Calculated properties

## calcium scandium gallium oxide (CaScGaO4) [Pnma]
DFT-r2SCAN results
calculated band gap: 4.1 eV

## ScB13C [Ima2]
DFT-r2SCAN results
energy of formation: -0.3 eV/atom

## platinum telluride (Pt2Te3) [R-3]
DFT-r2SCAN results
bulk modulus: 58 GPa

## vanadium pentoxide (V2O5) [P4/n], (001) surface
r2SCAN+D4 results
surface energy: 0.2 J/m2

## intermetallic ThPt12 [I4/mmm]
DFT-r2SCAN results
density: 19.42 g/cm³
energy above competing phases: 61 meV/atom
cohesive energy: 6.04 eV/atom
states at Fermi level: 0.97 per eV per atom

## intermetallic CoNi [R-3m], (01-12) surface
DFT-r2SCAN results
work function: 4.8 eV

## LiBiSe2 [C2/c]
r2SCAN+rVV10 results
energy of formation: -0.8 eV/atom

## Sn2(BF4)F3 [Pnma]
r2SCAN+rVV10 results
hole self-trapping energy: 1.24 eV
depth of the self-trapped hole's level: 3.02 eV

## ordered LiGa0.5Al0.5O2 [Imma]
DFT-r2SCAN results
density: 4.34 g/cm³
energy above competing phases: 32 meV/atom
cohesive energy: 5.16 eV/atom

## indium gallium sulfide (In2Ga4S9) [P-4n2], substitutional Sb on the S site
r2SCAN+rVV10, against HSE06's band edges results
defect's donor level, below the conduction-band bottom: 0.91 eV
Sb's acceptor level above the valence-band top: 2.35 eV
defect's deepest level, from the nearer band edge: 0.91 eV

## V7Mn6Fe2 [P2/m]
DFT-r2SCAN results
volume: 13 Å³/atom

## intermetallic Sc2Co3Ga [R-3m], (11-23) surface
DFT-r2SCAN results
surface energy: 1.9 J/m2

## BeAl2Si34C36 [Cm]
DFT-r2SCAN results
energy of formation: -0.3 eV/atom

## K2Mg5B4N8 [C2/c]
DFT-r2SCAN results
energy of formation: -1.0 eV/atom

## lutetium thorium silicide (LuThSi2) [C2/c], (001) surface
DFT-r2SCAN results
surface energy: 1.1 J/m2

## intermetallic Mn8Ga2Al7Sn [P4/nmm]
DFT-r2SCAN results
energy of formation: -0.2 eV/atom

## Hf15Ti47CuSi [Pm]
DFT-r2SCAN results
density: 7.11 g/cm³
cohesive energy: 5.05 eV/atom
states at Fermi level: 0.876 per eV per atom

## intermetallic MgIn2 [I41/amd], no spin
r2SCAN+rVV10 results
shear modulus: 12.2 GPa
Young's modulus: 33.7 GPa

## magnesium selenide (MgSe) [P63/mmc]
DFT-HSE06 results
calculated least direct gap: 2.93 eV
measured: MgSe (zincblende, F-43m): band gap 4.0 eV

## bismuth platinum telluride (BiPtTe) [P-3m1]
DFT-r2SCAN results
net moment: 0.0 μB/atom

## GeNb2Mo2S8 [Cmce]
r2SCAN+rVV10 results
energy of formation: -1.0 eV/atom

## scandium thorium nitride (Sc2ThN3) [P-3m1]
DFT-r2SCAN results
energy of formation: -1.9 eV/atom

## praseodymium ruthenium boride (PrRu2B2) [Fddd], (110) surface
DFT-r2SCAN results
work function: 4.3 eV

## NdBi15SbOSe10 [Pm]
r2SCAN+rVV10 results
energy of formation: -0.5 eV/atom

## intermetallic Sc2Ga2Al5 [P4/mmm]
DFT-r2SCAN results
volume: 17 Å³/atom

## MoPt2-type VPt2 [Immm]
DFT-r2SCAN results
energy of formation: -0.6 eV/atom
measured: formation enthalpy -111.6 kJ/mol (direct synthesis calorimetry at 1473 K)

## chromium molybdenum oxide (Cr2MoO6) [P321]
r2SCAN+U results
shear modulus: 111 GPa
Young's modulus: 282 GPa

## LiVW3S8 [P63/mmc]
DFT-r2SCAN results
net moment: 0.0 μB/atom

## cadmium chromium iridium sulfide (Cd2Cr3IrS8) [R-3m]
DFT-r2SCAN results
density: 5.09 g/cm³
energy above competing phases: 14 meV/atom
cohesive energy: 4.00 eV/atom

## intermetallic Pt2Cd5 [Ibam]
DFT-r2SCAN results
volume: 19 Å³/atom

## silver thioantimonite (Ag3SbS3) [P212121]
DFT-HSE06 results
calculated least direct gap: 2.13 eV
calculated band gap with spin-orbit coupling: 2.09 eV
measured: Ag3SbS3 (R3c): band gap 1.9 eV (approximate)

## intermetallic CrCoPt6 [Fm-3m]
DFT-r2SCAN results
remark: the magnetic order is undecided
largest atomic moment: 3.14 μB
magnetisation: 0.62 T
size of the spin polarisation at Fermi level: 14 %
lead of parallel spins over the best other order: 1 meV per magnetic atom